DFT results

Task: estimate the PBEsol result for InN2P (P3m1) (on the lattice of InBN2).
Answer: N(E) within ~0.2 eV of EF 0.435 states/eV per atom and avg. Fermi velocity vF 3.294 10⁵ m/s

Task: estimate the PBE result for CoRu (P3m1).
Answer: N(E) within ~0.2 eV of EF 1.417 states/eV per atom, spin polarisation in the vicinity of the Fermi level -18.04 % and maximum local spin moment 1.591 μ_B

Task: estimate the WC result for PtTiSi (F-43m) (remark: doubtful).
Answer: N(E) within ~0.2 eV of EF 0.943 states/eV per atom and spin polarisation in the vicinity of the Fermi level 35.61 %

Q: What does PBE give for PbSi3Ge4 (P3m1)?
A: The N(E) within ~0.2 eV of EF is 0.150 states/eV per atom.

Task: estimate the PBEsol result for ordered Sn0.1Si0.4Ge0.5 (R3m) (-0.8% uniaxial strain along [0001]).
Answer: N(E) within ~0.2 eV of EF 0.065 states/eV per atom, strain energy per atom 0.673 meV atom⁻¹ and σ_uniaxial (tensile > 0) -1.146 GPa

Task: estimate the vdW-DF-C09 result for Co2IrNi (Pmm2).
Answer: N(E) within ~0.2 eV of EF 1.161 states/eV per atom, avg. Fermi velocity vF 2.474 10⁵ m/s, spin polarisation in the vicinity of the Fermi level -21.52 % and maximum local spin moment 1.745 μ_B

Q: What does PBEsol give for AsBa2S6Sb (Fm-3m)?
A: The N(E) within ~0.2 eV of EF is 0.470 states/eV per atom.

Q: What does PBE give for HfN3Zr2 (I4/mmm)?
A: The N(E) within ~0.2 eV of EF is 0.315 states/eV per atom, the orientationally averaged unscreened plasma frequency is 7.505 eV, the Drude ħω_p (ab-plane component) is 8.226 eV, the intraband plasma energy for polarisation parallel to the c axis is 5.799 eV, the ρ0λ averaged over transport directions is 8.015 10⁻¹⁶ Ω m² and the bulk resistivity × MFP, basal plane is 6.995 10⁻¹⁶ Ω m².

Task: estimate the PBE result for C40 Ge2Ta.
Answer: N(E) within ~0.2 eV of EF 0.365 states/eV per atom

Task: estimate the WC result for AlCrN2Ti4 (P-6m2) (-0.5% uniaxial strain along [0001]).
Answer: N(E) within ~0.2 eV of EF 0.641 states/eV per atom, spin polarisation in the vicinity of the Fermi level 0.23 % and maximum local spin moment 2.411 μ_B

Q: What does LDA give for PtSTe (P3m1) (at 1 GPa)?
A: The N(E) within ~0.2 eV of EF is 0.275 states/eV per atom and the avg. Fermi velocity vF is 4.720 10⁵ m/s.

Q: What does PBEsol give for TaNbC2 (P-6m2)?
A: The N(E) within ~0.2 eV of EF is 0.452 states/eV per atom.

Q: What does WC give for L10 FePt?
A: The N(E) within ~0.2 eV of EF is 0.678 states/eV per atom, the avg. Fermi velocity vF is 5.011 10⁵ m/s, the spin polarisation in the vicinity of the Fermi level is -41.93 % and the maximum local spin moment is 3.012 μ_B.
Experimentally, it has an ordered moment of 2.8 μB (for Fe, by neutron diffraction, on a bulk sample).

Q: What does PBE give for MgMnSn2H6 (Amm2)?
A: The N(E) within ~0.2 eV of EF is 0.237 states/eV per atom and the spin polarisation in the vicinity of the Fermi level is -34.36 %.

Task: estimate the WC result for NbOS (Cmmm).
Answer: N(E) within ~0.2 eV of EF 0.535 states/eV per atom

Task: estimate the r2SCAN+rVV10 result for CoPd3Se2Te2 (P3m1) (+1.2% biaxial strain in the (0001) plane) (remark: doubtful).
Answer: N(E) within ~0.2 eV of EF 0.686 states/eV per atom

Q: What does r²SCAN give for bcc Ta?
A: The N(E) within ~0.2 eV of EF is 1.266 states/eV per atom, the avg. Fermi velocity vF is 6.125 10⁵ m/s, the Voigt–Reuss–Hill shear modulus is 63.88 GPa, the E_Hill is 173.3 GPa, the elastic constant C11 is 269.1 GPa and the elastic constant C12 is 166.5 GPa.
When it is measured, the shear modulus is 69.2 GPa (bcc), the Young's modulus is 186 GPa (wire), the C11 is 267 GPa (bcc, single crystal, 298 K) and the C12 is 156 GPa (single crystal, 298 K).

Q: What does r²SCAN give for ordered Ta0.5Nb0.5Ir (P4/mmm)?
A: The N(E) within ~0.2 eV of EF is 0.735 states/eV per atom.

Task: estimate the PBEsol result for CSi5 (I-4m2) (+1.5% shear strain between [100] and [001]).
Answer: N(E) within ~0.2 eV of EF 0.066 states/eV per atom, strain energy per atom 0.984 meV atom⁻¹ and shear component of the stress tensor 1.290 GPa

Q: What does r²SCAN give for MnMoP2 (P-3m1)?
A: The N(E) within ~0.2 eV of EF is 0.470 states/eV per atom, the avg. Fermi velocity vF is 4.027 10⁵ m/s, the spin polarisation in the vicinity of the Fermi level is -4.41 % and the maximum local spin moment is 2.376 μ_B.

Q: What does LDA give for CoI2 (P-3m1) (at 1 GPa)?
A: The N(E) within ~0.2 eV of EF is 0.761 states/eV per atom, the avg. Fermi velocity vF is 2.972 10⁵ m/s, the spin polarisation in the vicinity of the Fermi level is 66.30 % and the maximum local spin moment is 0.786 μ_B.

Task: estimate the PBE result for Ge2HfSi2Ti3 (Pm).
Answer: N(E) within ~0.2 eV of EF 0.312 states/eV per atom

Task: estimate the r²SCAN result for breithauptite (NiSb) (P6_3/mmc) (+2% uniaxial strain along [0001]).
Answer: N(E) within ~0.2 eV of EF 0.435 states/eV per atom, avg. Fermi velocity vF 6.803 10⁵ m/s, strain energy per atom 2.792 meV atom⁻¹ and σ_uniaxial (tensile > 0) 2.850 GPa

Q: What does r²SCAN give for Al2NiRu (P4/mmm) (-1% uniaxial strain along [100])?
A: The N(E) within ~0.2 eV of EF is 0.332 states/eV per atom and the avg. Fermi velocity vF is 5.549 10⁵ m/s.